[r²SCAN] tetragonal BaZrN2 in I-42d, tetragonal: formation energy = -1.45 eV per atom
[r²SCAN] trigonal Cr2In2C in P-3m1, trigonal: formation energy = 0.08 eV per atom
[r2SCAN+rVV10] cubic Pm3TlN in Pm-3m, cubic: formation energy = -1.06 eV per atom
[r²SCAN] tetragonal Ba3B2 in I4/mmm, tetragonal: formation energy = -0.02 eV per atom
[r2SCAN+rVV10] P2O5 in P21/m: formation energy = -2.13 eV per atom; vs lab value: P4O10 (phase not stated): formation enthalpy = -3013 kJ/mol (298.15 K)
[r2SCAN+rVV10] trigonal BaMgO2 in P3_121, trigonal: formation energy = -2.86 eV per atom
[r²SCAN] orthorhombic MgNb2O6 in P2_12_12_1, orthorhombic, spin-restricted: formation energy = -2.95 eV per atom; vs lab value: MgNb2O6 (Pbcn): formation enthalpy = -2576 kJ/mol, or -2.966 eV/atom (powder, DSC heat of reaction of MgO with Nb2O5)
[r2SCAN+U] rhombohedral Al2VO4 in R-3m, rhombohedral: formation energy = -2.88 eV per atom
[r2SCAN+rVV10] monoclinic GeSeS3 in C2, monoclinic: formation energy = -0.21 eV per atom
[r²SCAN] Lu2Ni9Al in Cmmm: formation energy = -0.40 eV per atom
[r2SCAN+rVV10] triclinic AsF in P-1, triclinic: formation energy = -1.51 eV per atom
[r²SCAN] ZnAl2SiN4 in I-4: formation energy = -1.26 eV per atom
[r²SCAN] orthorhombic Au2RuO5 in Cmmm, orthorhombic: formation energy = -0.49 eV per atom
[r²SCAN] tetragonal Mg4Si in P4/nmm, tetragonal: formation energy = -0.10 eV per atom
[r²SCAN] Mg3Pd2In5 in R-3m, no spin: formation energy = -0.22 eV per atom
[r²SCAN] rhombohedral Ca2CuSn2As in R3m, rhombohedral: formation energy = -0.71 eV per atom
[r²SCAN] triclinic Mn2Ir in P-1, triclinic: formation energy = -0.38 eV per atom
[r²SCAN] Mg3B6C8 in C2/c: formation energy = -0.17 eV per atom
[r2SCAN+rVV10] hexagonal Mo20P13 in P-6, hexagonal, spin-restricted: formation energy = -0.51 eV per atom
[r2SCAN+rVV10] SnO2(N2O4) in P21/c: formation energy = -0.70 eV per atom
[r²SCAN] hexagonal Nb4Mn3Be5 in P-6m2, hexagonal: formation energy = -0.13 eV per atom
[r2SCAN+U] triclinic TiNb2O4 in P-1, triclinic: formation energy = -2.71 eV per atom
[r²SCAN] thiospinel CuCr2S4: formation energy = -0.89 eV per atom
[r²SCAN] orthorhombic PdSi6 in Cmcm, orthorhombic: formation energy = -0.12 eV per atom
[r²SCAN] tetragonal ZrSnGe in I4_1/amd, tetragonal: formation energy = -0.48 eV per atom
[r²SCAN] tetragonal ordered Mg0.5Zn2.5Ir in I4mm, tetragonal: formation energy = -0.29 eV per atom
[r²SCAN] orthorhombic YSc2Ge in Pnma, orthorhombic: formation energy = -0.58 eV per atom
[r²SCAN] Cu3Al20Sb21 in P3: formation energy = -0.19 eV per atom
[r2SCAN+U] orthorhombic Ba2Ni2O5 in Aea2, orthorhombic: formation energy = -1.76 eV per atom
[r2SCAN+rVV10] AlPO4 in P42/m: formation energy = -2.80 eV per atom; vs lab value: AlPO4 (phase not stated): formation enthalpy = -1733.8 kJ/mol (single crystal, 298 K)
[r2SCANh] trigonal B2O3 in P3_2, trigonal: formation energy = -2.52 eV per atom; vs lab value: B2O3 (phase not stated): formation enthalpy = -1263.6 kJ/mol, or -2.6193 eV/atom (298 K)
[GGA-PBEsol] tetragonal La2NbAg in P4/nmm, tetragonal: formation energy = 0.02 eV per atom